| crystal | space group | method | atomic volume [Å³ per atom] | lab value |
|---|---|---|---|---|
| NbInO3 | C2/m | DFT (r2SCAN) | 16 | - |
| BeSrSi | P6_3/mmc | DFT (r2SCAN) | 22 | - |
| BiSn2Al | P3m1 | r2SCAN+rVV10 | 34 | - |
| V3Cr2S4 | Cm | DFT (r2SCAN) | 16 | - |
| Fe2BiSbO8 | P2 | r2SCAN+U | 11 | - |
| cubic OsBaO3 | - | DFT (r2SCAN) | 13 | - |
| Ru2Ti | P2_1/m | DFT (r2SCAN) | 14 | - |
| In4Si | P2/m | DFT (r2SCAN) | 25 | - |
| IrTi4N3 | P6_3/mmc | DFT (r2SCAN) | 11 | - |
| MoNb2O7 | I4mm | r2SCAN+rVV10 | 13 | - |
| SnCdAs | P6_3mc | r2SCAN+rVV10 | 29 | - |
| FeMoSr | P4/nmm | DFT (r2SCAN) | 26 | - |
| tetragonal LiYO2 | I41/amd | DFT (r2SCAN) | 13 | LiYO2 (P21/c): volume = 12.87 Å³/atom (diffraction) |
| ZrAl2S5 | I-4m2 | r2SCAN+rVV10 | 20 | - |
| Cu2Mn | Pbcm | DFT (r2SCAN) | 12 | - |
| InTiWN2 | Cmcm | DFT (r2SCAN) | 14 | - |